C14H26PdO6 in P-1 was studied in vdW-DF2 (remark: doubtful: it includes the strain energy of another functional's geometry), where its E$_{f}$ equals -0.40 eV atom⁻¹.

Within MACE-MPA-0 (machine-learned potential), indium(III) sulfide in Cc, #9 (-4.5% uniaxial strain along [010]) is found to have an atomic volume of 27.1 Å^3/atom. In the lab, unstrained In2S3 (R-3c) shows a volume of 21.83 Å³/atom (diffraction).

Sr$_{3}$MnFeO$_{7}$ in I4mm, #107 was studied in HSE12s, where its density of electronic states g(E) within roughly 0.4 eV on either side of the Fermi level equals 0.069 states/eV per atom, its near-E$_{F}$ spin polarization equals 100 % and its largest local magnetic moment (spin contribution) equals 3.813 Bohr magnetons.

Within EAM (force field), TiCoCu in P4/nmm (remark: doubtful: it relaxed to a cell whose proportions differ from the given one's by over 8%; without LO-TO splitting) is found to have a highest optical phonon frequency at Γ of 278 cm-1.

CoCu3 in Pm-3m was studied in r2SCAN, where its E$_{f}$ equals 0.13 eV atom⁻¹.

Within r2SCAN, Mn4NiAl5 in P4/mmm is found to have a magnetic moment of 1.00 μB/atom. When Ni0.2Mn0.8Al (alloy, Pm-3m) is measured, the saturation moment per atom is 0.62 μB (4 K, vibrating sample magnetometry).

C$_{6}$H$_{11}$NO$_{2}$ in P-1, #2 (+1.5% uniaxial strain along [010]) was studied in r2SCAN+D3(BJ), where its maximum first-shell bond length around oxygen equals 1.267 angstrom.

Within r2SCAN, KNaBeGeCl6 in R3 is found to have a calculated min. direct gap of 4.743 eV.

Within LDA, FeCo$_{2}$Al$_{3}$ in I4/mmm, #139 (I4/mmm order with 56% unlike pairs) is found to have a density of electronic states g(E) within roughly 0.4 eV on either side of the Fermi level of 0.676 states/eV per atom and a relative energy vs. P4/mmm ordering of -7.143 meV atom⁻¹.

Within r2SCAN, TiHfMn$_{4}$ in P-3m1, #164 (remark: doubtful: it includes the strain energy of another functional's geometry) is found to have an E$_{f}$ of 0.00 eV atom⁻¹.

Within r2SCAN, La2PdPtGe2N2 in P-4m2 (+1.6% uniaxial strain along [110]) is found to have an average Poisson strain of -0.495 %.

Within r2SCAN0, Mg$_{2}$ZnO$_{3}$ in P2$_{1}$/m, #11 is found to have a calculated band gap of 4.87 eV.

Re$_{4}$Fe$_{2}$PtCo$_{3}$ in P4mm, #99 was studied in r2SCAN, where its magnetic moment equals 0.96 μB/atom.

C$_{18}$H$_{10}$Cl$_{2}$N$_{2}$O$_{4}$ in P2$_{1}$/c, #14 was studied in optPBE-vdW, where its calculated band gap equals 0.00 eV.

lutetium niobate in I4$_{1}$/amd, #141 was studied in DD-PBE0, where its calculated band gap equals 6.42 eV.

Within r2SCAN, URhSb in F-43m is found to have a density of electronic states g(E) within roughly 0.2 eV on either side of the Fermi level of 2.171 states/eV per atom, a mean Fermi velocity ⟨v$_{F}$⟩ of 0.668 10⁵ m/s, a near-E$_{F}$ spin polarization of 99.08 %, a G$_{H}$ of 36.44 GPa, a VRH Young's modulus of 99.57 GPa and a C11 of 195.7 GPa.

Yb$_{2}$AgAuIn$_{4}$ in Amm2, #38 (-1.5% uniaxial strain along [010]) was studied in PBEsol, where its atomic volume equals 22.7 Å^3/atom.

Ba$_{4}$Zn$_{2}$PNAs$_{2}$ in Pm, #6 (-1.5% biaxial strain in the (001) plane) was studied in LDA, where its calculated band gap equals 0.28 eV.

AgCuBi in I4/mmm, #139 was studied in WC, where its density of electronic states g(E) within roughly 0.2 eV on either side of the Fermi level equals 0.443 states/eV per atom.

C$_{10}$H$_{10}$Cl$_{2}$HgN$_{6}$O$_{2}$ in P-1, #2 (at 4.5 GPa) was studied in rVV10, where its atomic volume equals 9.4 Å^3/atom. Measurements on C10H10Cl2HgN6O2 (P-1) at ambient pressure find a volume of 11.54 Å³/atom (298 K, diffraction).

Ag2Al2STe3 in Pc (P1 order with 42% unlike pairs) was studied in r2SCAN, where its hole conductivity effective mass (directional harmonic mean) equals 0.359 mₑ and its relative energy vs. C2 ordering equals 8.227 meV atom⁻¹.

Within PET-OMat-S (machine-learned potential), Hg2Pt2Ga in P4/mbm is found to have an E$_{f}$ of -0.15 eV atom⁻¹.

Within PBEsol, SnPtO$_{4}$ in P2/m, #10 is found to have an E$_{f}$ of -1.16 eV atom⁻¹.

Within r2SCAN, FeCuAl in P4/nmm, #129 (spins up-up-down-down) (remark: doubtful) is found to have an energy referenced to the calculation started from parallel spins of 250.5 meV per Fe atom.

Within HSE06, MnFe8Pd2Ni in Pmm2 (remark: doubtful: the cell isn't fully relaxed) is found to have a calculated band gap of 0.00 eV.

Co$_{2}$NiSi$_{2}$ in R3m, #160 was studied in PET-OMat-S (machine-learned potential), where its E$_{f}$ equals -0.42 eV atom⁻¹.

Within PET-OMat-S+D3(BJ) (machine-learned potential), TlGa3Al3Sb7 in R3m is found to have a lowest zone-center optical phonon frequency (negative if imaginary) of 19.94 cm-1.

Cu$_{2}$MgSnSTe$_{3}$ in Cm, #8 was studied in MACE-MPA-0 (machine-learned potential), where its G$_{H}$ equals 15.16 GPa, its VRH Young's modulus equals 40.77 GPa, its Poisson's ratio (Hill) equals 0.345, its polycrystalline longitudinal sound velocity equals 3.558 km/s, its isotropic aggregate V$_{S}$ equals 1.731 km/s and its Debye temperature derived from elastic moduli equals 190.4 K.

Within HSEsol, Sr$_{2}$GaSiAs in P2$_{1}$/m, #11 is found to have a calculated band gap of 0.31 eV.

C$_{7}$H$_{7}$ClO$_{4}$ in P-1, #2 was studied in rVV10, where its atomic volume equals 10.0 Å^3/atom. In the lab, it shows a volume of 10.36 Å³/atom (120 K, diffraction).

Within r2SCAN, In$_{3}$GaP$_{4}$ in Amm2, #38 is found to have a lowest zone-center optical phonon frequency (negative if imaginary) of 55.63 cm-1.

Within BEEF-vdW, ScPd$_{2}$Ni in P4/mmm, #123 (no spin) is found to have a calculated band gap of 0.00 eV.